formula	symmetry	theory	calculated band-gap energy [eV]	measured
LuScAs₂	R3̄m, no. 166	DFT-HSE06	0.0	-
CsLuHf2O6	Immm	DFT-HSE06	6.1	-
Y₂Co₂ZnSi₃	Amm2, no. 38	DFT-r2SCAN	0.0	-
Na2Pd3S4	Immm	DFT-HSE06	1.0	-
vacancy-ordered double perovskite Rb2PdCl6	Fm-3m	an optimally tuned hybrid with spin-orbit coupling	3.9	-
PbW2O7	Fmm2	DFT-HSE06	1.3	-
MgAl₂O₄ spinel	Fd3̄m, no. 227	DFT-HSE06	7.2	-
Tl₂Ti₄O₉	C2/m, no. 12	DFT-r2SCAN	3.1	-
ZnGaAlTe4	I-4	DFT-HSE06	2.0	-
NiFeSiO₄	Imma, no. 74	DFT-r2SCAN	0.0	-
K3CoF6	C2/m	r2SCAN+U	2.4	-
I-Cu₂WS₄	-	DD-r2SCANH with spin-orbit coupling	2.8	band gap 2.1 eV (powder, diffuse reflectance)
Ti₂PS	P6₃/mmc, no. 194	DFT-PBE	0.0	-
Hg₂OBr	C2/c, no. 15	DFT-HSE06	2.5	-
Tl₄Nb₄O₁₃	R3m, no. 160	DFT-HSE06	0.0	-
Pb₂ZnWO₆	C2, no. 5	r2SCANh	3.8	-
zinc-blende CdS	F4̄3m, no. 216	DD-r2SCANH with spin-orbit coupling	2.7	band gap 2.4 eV (zincblende, 300 K, direct)
CsRb₂Rh	Fm3̄m, no. 225	DFT-r2SCAN	0.4	-
Y₂WO₆	P2₁, no. 4	DFT-PBE	3.4	-
La₂SnS₅	Pbam, no. 55	DFT-r2SCAN	0.2	-
Lu₂GeO	P4/nmm, no. 129	DFT-HSE06	0.0	-
PBr₄Cl₃	P2₁/m, no. 11	DFT-HSE06	2.9	-
Tl₂NiMnCl₆	P4/mbm, no. 127	r2SCAN+U	2.5	-
2H-LiTaS₂	-	DFT-HSE06	1.3	-